First-principles data

LaZrSi$_3$ in P6$_3$/mmc by r²SCAN → volume 21.2 Å³ per atom
ScPtNi$_2$ in P4/mmm, 10 GPa by PBEsol (remark: without LO-TO splitting) → top optical phonon 299 cm⁻¹
HfTiB$_4$ in Pmmm by PBEsol (remark: without LO-TO splitting) → top optical phonon 911 cm⁻¹
NiPtAs2 in P-3m1 by RPA@r²SCAN → energy of formation -0.26 eV per atom
monoclinic Cd<sub>2</sub>MgSeSTe in Cm, +1% (001) biaxial strain by HSE06 (remark: without LO-TO splitting) → top optical phonon 323 cm⁻¹
Pb$_2$Ge$_3$C in Cm, lattice fixed to that of Sn$_2$Ge$_3$C by PBEsol → density of states within about 0.2 eV of the Fermi level 0.119 states/eV per atom
WTi$_3$C$_4$ in P$\bar{6}$m2 by PET-OMAD-S (machine-learned potential) → lowest optical phonon at the zone centre (negative if imaginary) -57.10 cm⁻¹
ZrGaAl$_2$ in I4/mmm, 10 GPa by r²SCAN → density of states within about 0.2 eV of the Fermi level 0.276 states/eV per atom, mean Fermi velocity 7.325 10⁵ m/s
niobium indium carbide MAX phase in P6$_3$/mmc by PBEsol → lowest optical phonon at the zone centre (negative if imaginary) 68.22 cm⁻¹
TiZr$_2$Se$_3$S$_3$ in P1 by HSE06+D3(BJ) → volume 21.5 Å³ per atom
CaSnS3 in Pnma by r²SCAN → lowest optical phonon at the zone centre (negative if imaginary) -43.39 cm⁻¹
YAgSSe in R$\bar{3}$m by MACE-MPA-0 (machine-learned potential) → bulk modulus 57 GPa
RuCu8 in I4/mmm by PBEsol → bulk modulus 182 GPa
AlGeP in R3m by r²SCAN → energy of formation -0.43 eV per atom
SrAl$_2$S$_4$ (strontium thioaluminate) in I422, -1.6% isotropic strain within the (110) plane by PBEsol (remark: without LO-TO splitting) → top optical phonon 518 cm⁻¹
Cu$_2$InGaSe$_2$S$_2$ in Fmm2, -2.25% strain along the [010] axis, no transverse cell relaxation by r²SCAN → lowest optical phonon at the zone centre (negative if imaginary) 59.07 cm⁻¹
Ta$_2$NbWS$_6$ in R3 by r²SCAN → lowest optical phonon at the zone centre (negative if imaginary) 52.76 cm⁻¹
Mo (molybdenum) in Cccm by r²SCAN → volume 16.0 Å³ per atom [observed: Mo (Im-3m): volume = 15.57 Å³/atom (diffraction)]
Y$_4$Te$_3$Se$_2$S$_2$ in C2 by r²SCAN (remark: doubtful) → hole mass (harmonic mean over directions) 0.710 m_e
Cu2ZnGeSe4 in I-4 by PET-OMat-S (machine-learned potential) → lowest optical phonon at the zone centre (negative if imaginary) 60.31 cm⁻¹, mean lattice thermal conductivity at 300 K 4.894 W/(m K), lattice thermal conductivity across the c axis at 300 K 4.740 W/(m K), lattice thermal conductivity along the c axis at 300 K 5.201 W/(m K), mean lattice thermal conductivity at 300 K with a single isotope of each element 4.952 W/(m K) [observed: Cu2ZnGeSe4 (phase not stated): thermal conductivity = 3.21 W/(m K) (300 K)]
CSi$_{13}$ in R3m by PET-OMat-S (machine-learned potential) → volume 19.0 Å³ per atom
Ca2Au2PSb in P3m1 by HSE06 → calculated band gap 0.00 eV
SiCl$_3$ in R$\bar{3}$ by r²SCAN+D3(BJ) → lowest optical phonon at the zone centre (negative if imaginary) 36.13 cm⁻¹
TiCu2Al in Fm-3m by EAM (force field) → volume 14.5 Å³ per atom [observed: volume = 13.66 Å³/atom (diffraction)]
Ga$_5$P$_4$Sb in I$\bar{4}$m2 by GFN1-xTB (tight binding) → volume 23.7 Å³ per atom
LiCd$_2$AlSe$_4$ in I$\bar{4}$, 4 GPa by r²SCAN → volume 23.9 Å³ per atom
MgCd$_4$Te$_5$ in I$\bar{4}$m2 by LDA → volume 33.0 Å³ per atom
Ti$_2$P in P$\bar{6}$2m by revTPSS → energy of formation -1.16 eV per atom
Rb2PdAsP in P21/m, +2.4% biaxial strain in the (001) plane, other dimensions held by PBEsol → lowest optical phonon at the zone centre (negative if imaginary) 36.55 cm⁻¹
Hf$_3$CN$_2$ in Immm by PBEsol → density of states within about 0.2 eV of the Fermi level 0.257 states/eV per atom, shear modulus (Hill average) 187.3 GPa, Young's modulus (Hill average) 456.9 GPa, Drude plasma energy (mean over directions) 7.225 eV, resistivity times mean free path, ρλ (mean over directions) 9.255 10⁻¹⁶ Ω m², Poisson's ratio (Hill average) 0.220
Sn$_5$Pb$_3$Si$_2$ in Cm, lattice fixed to that of Sn$_5$Ge$_3$Si$_2$ by r²SCAN+SOC → density of states within about 0.2 eV of the Fermi level 0.068 states/eV per atom
BaCaF$_2$Br$_2$ in P4mm by PBEsol → mean electron mass 0.56 electron masses